{"formula": "NiWP2", "sg": "P63/mmc", "case": "(10-10) surface, 11.5 Å film", "xc": "r2SCAN", "surface energy [J m-2]": 1.87}
{"formula": "CoPd3Ni4", "sg": "I4/mmm, tetragonal", "case": "(100)-oriented surface, 9.2 Å film", "xc": "HISS", "remark": "doubtful: the cells may be in different spin or electronic states, so their differences needn't come from the stated change", "electron work function [eV]": 4.58}
{"formula": "Sr2Mn2SnO8", "sg": "C2/m, monoclinic", "case": "(110)-oriented surface, 10.4 Å film", "xc": "r2SCAN+rVV10", "CBM depth below vacuum [eV]": 3.39}
{"formula": "La2W2O9", "sg": "P-1, triclinic", "case": "Cd_La center (site 2 of 2), 1 in 4", "xc": "TPSS", "net spin magnetisation per cell [μB]": 0.999, "maximum site-projected spin moment [μB]": 0.402}
{"formula": "Sr2Sc2Bi2S", "sg": "I4/mmm, tetragonal", "case": "(100)-oriented surface, 9.7 Å film", "xc": "LDA", "remark": "doubtful: it includes the strain energy of another functional's geometry", "surface energy [J m-2]": 0.85}
{"formula": "MnFePd3Ni3", "sg": "P4mm, tetragonal", "case": "Zn_Mn center, 1 in 4", "xc": "PBEsol", "unit cell dimension a [Å]": 3.719, "c [Å]": 7.222, "average of the 12 shortest interatomic distances from the doping site [Å]": 2.659, "ΔV_atom/V_atom [%]": -0.144}
{"formula": "ordered In0.25Ga0.75As0.75Sb0.25", "sg": "Amm2, orthorhombic", "case": "neutral Cu_i center, 32-atom cell, from the pure elements", "xc": "MACE-MPA-0 (machine-learned potential)", "ΔEf [eV]": 1.29}
{"formula": "ordered W0.8Mo0.2S2", "sg": "R3m, rhombohedral", "case": "P_S center (site 5 of 10), 1 in 30", "xc": "HSE06+D3(BJ)", "calculated HOMO-LUMO gap [eV]": 0.000}
{"formula": "Ba2SrIn2As4", "sg": "C2/m, monoclinic", "case": "(010)-oriented surface, 6.5 Å film", "xc": "HSE06", "calculated energy gap [eV]": 0.44}
{"formula": "C40 VSi2", "sg": "P6222", "xc": "PBEsol", "atomic volume [A^3/atom]": 12.4, "measured": "volume 12.82 Å³/atom (diffraction)"}
{"formula": "CaY3", "case": "(0001) slab, about 11 Å thick ({0001} on the underlying hexagonal axes), with Mg for the outermost Ca", "xc": "HSE06", "calculated energy gap [eV]": 0.00}
{"formula": "Ba3Sc2Bi4", "sg": "C2/m, monoclinic", "case": "neutral V_Bi center (6-fold site), 27-atom cell", "xc": "r2SCAN+rVV10", "net spin magnetisation per cell [μB]": 3, "maximum site-projected spin moment [μB]": 0.774}